First-principles data

InScN2 in P3m1, (11-20) surface, slab thickness = 7.1 Å / r2SCAN / ionisation energy 4.69 eV
polar orthorhombic HfO2 in Pca2_1, (1 0 0) surface, slab thickness = 10.5 Å / HSE06@PBE / ionisation energy 8.29 eV
Tl2FeGeTe4 in I-42m, (100) surface, 8.2 Å film / PBEsol / ionisation energy 4.84 eV
WSe2, neutral Se vacancy in a sheet, 36-atom cell / PW91 (remark: doubtful) / ionisation energy 5.17 eV
MgSr2B2S6 in C2/m, (1 0 0) surface, slab thickness = 9.7 Å / PBEsol / ionisation energy 4.44 eV
MoWO6 in Pm, ultrathin sheet, 1-layer / r2SCAN (remark: doubtful) / ionisation energy 9.08 eV
Ge3Si in P6_3mc, (10-10) surface, slab thickness 10.2 Å, H-passivated / WC / ionisation energy 4.36 eV
CdSnTe2 in R-3m, (11-20) surface, slab thickness = 8.9 Å / optB86b-vdW / ionisation energy 4.76 eV
Sn3PbO4 in Amm2, ultrathin sheet, thickness of 2 layers / PBE+D3(BJ) (remark: doubtful) / ionisation energy 4.94 eV
BiSb3Se2Te4 in Cm, (0 1 0) surface, slab thickness = 4.2 Å / PBE / ionisation energy 5.10 eV
Ag3PS4 in Pmn21, (100) surface, 11.3 Å film / HSE06@PBE / ionisation energy 6.36 eV
pyrite-type SnO2 in Pa-3, (0 0 1) surface, slab thickness = 7.7 Å / PBEsol / ionisation energy 7.26 eV [experiment: SnO2 (rutile, P42/mnm): ionisation energy = 8.5 eV]
GaInN2 in R3m, (11-20) surface, slab thickness = 6.8 Å / PW91 / ionisation energy 5.28 eV
SiSn in P6_3/mmc, (0001) surface, slab thickness 20.7 Å, H-passivated / HSE06@PBE / ionisation energy 4.74 eV
Be2CaAs2 in P-3m1, (11-20) surface, slab thickness = 3.9 Å / HSE06@PBE / ionisation energy 4.84 eV
GaBP2 in P-4m2, (100) surface, 15.8 Å film / PBE / ionisation energy 4.72 eV
Hf3Se5S, ultrathin sheet / r2SCAN / ionisation energy 6.01 eV
InScO3 in R3c, (11-20) surface, 8.2 Å film / PBE / ionisation energy 6.55 eV
Cd5STe4 in R3m, (11-20) surface, slab thickness = 6.8 Å / PBEsol / ionisation energy 5.36 eV
AlGa2In2P5 in R3m, (11-20) surface, slab thickness = 6.0 Å / r2SCAN / ionisation energy 5.64 eV
BiCdO2Br in P2_1/m, (0 1 0) surface, slab thickness = 4.2 Å / PBE / ionisation energy 6.56 eV
GaAlAsSb in P3m1, (11-20) surface, 6.3 Å film / HSE06 / ionisation energy 5.45 eV
AsSbSeTe2 in R3m, ultrathin sheet, thickness of 3 layers / LDA / ionisation energy 4.98 eV
InAs, (110)-oriented slab, ca. 11 Å thick, outermost arsenic exchanged for antimony / HSE06@PBE / ionisation energy 4.78 eV